DFT results

According to r²SCAN, Ge substituting for As (next to 4 Ga) in In3Ga5As8 in Fmm2 (1 in 16) has a unit cell dimension a of 8.247 angstrom, a lattice parameter b of 8.193 angstrom, a c-axis lattice parameter of 23.52 angstrom, a ⟨d⟩ from the doped site to its 4 NNs of 2.450 angstrom and an atomic volume change ΔΩ/Ω_0 of 0.135 %.
At the PBEsol level, a neutral missing B atom in yttrium palladium boride Y2Pd6B in Fm-3m (36-atom supercell) shows an electronic density of states near the Fermi level (within about 0.4 eV) of 0.284 states/eV per atom.
When AlN (2H, P63mc) is measured, the band gap is 6.2 eV (direct). According to HSE06, AlN in Fm-3m has a calculated largest energy gap near the Fermi level of 6.141 eV and a calculated E_LUMO − E_HOMO of 6.141 eV.
At the r²SCAN level, La2Ir4AsP3 in P-4m2 shows a unit cell dimension a of 4.222 angstrom and a c-axis lattice parameter of 9.753 angstrom.
According to PBEsol, a (110)-oriented slab of Y3Au2Zn intermetallic (t ≈ 13 Å, outermost Au atoms replaced with Li) has a mean nearest-neighbour (NN) spacing of 2.982 angstrom, a separation of the outermost nuclei along the surface normal of 10.60 angstrom and a distance from a substituent to the closest unsubstituted atom of the slab of 3.132 angstrom.
At the HSE06 level, a (10-10)-oriented slab of CoPd intermetallic (~9 Å thick ({211} of the parent cubic lattice), outermost Pd replaced by Ir) shows a net magnetic moment μ of 1.25 μ_B/atom.
According to r²SCAN, the (100) facet of TaW5 intermetallic in C2/m (14.3 Å thick) has a mean nearest-neighbour (NN) spacing of 2.694 angstrom, a vertical distance between the film's topmost and bottommost nuclei of 12.59 angstrom and a minimum atomic pair distance r_min of 2.575 angstrom.
According to r²SCAN, a neutral missing Mn atom in Mn2Zr2CGe2 in I4/mmm (35-atom supercell) has a mean outward NN displacement Δr around the defect of -0.031 angstrom and a largest atomic shift in the host crystal of 0.138 angstrom.
At the PBEsol level, Pb on the In site (site 1 of 5) in indium gallium phosphide In5Ga3P8 in P1 (1 in every 10 substituted) shows a substitution energy E_sub of 1.57 eV.
According to PBEsol, a (11-20) film of TiZnGa (about 8 Å thick, with Al for the outermost Ga) has an electronic density of states near the Fermi level (within about 0.2 eV) of 0.738 states/eV per atom.
According to WC, a (101)-oriented slab of TaAu intermetallic (~8 Å thick ({221} of the parent cubic lattice), outermost Au replaced by Cu) has an electronic density of states near the Fermi level (within about 0.2 eV) of 0.616 states/eV per atom.
At the mBEEF level, Sr2PtNSb in P4/mmm shows an electronic density of states near the Fermi level (within about 0.4 eV) of 0.272 states/eV per atom.
At the mBEEF level, Cu on the Al site (11-fold site) in delta-Pd2Al3 in P-3m1 (x_Cu = 16.7%) shows an electronic density of states near the Fermi level (within about 0.4 eV) of 0.341 states/eV per atom.
Measurements on bulk LaScO3 (Pnma) find a band gap of 6.0 eV (onset of optical conductivity). At the PBEsol level, the (001) surface of LaScO3 in P21/m (19.2 Å film) shows a calculated electronic band gap of 3.46 eV.
According to r²SCAN, a neutral missing Sn atom in Si4C3Sn in R3m (32-atom cell, chemical potentials of the pure elements) has an E_f of 3.50 eV.
According to PET-OMat-S (machine-learned potential), Ge on the In site in UNi4In intermetallic in F-43m (1 in every 4 substituted) has a substitution energy E_sub of -0.26 eV.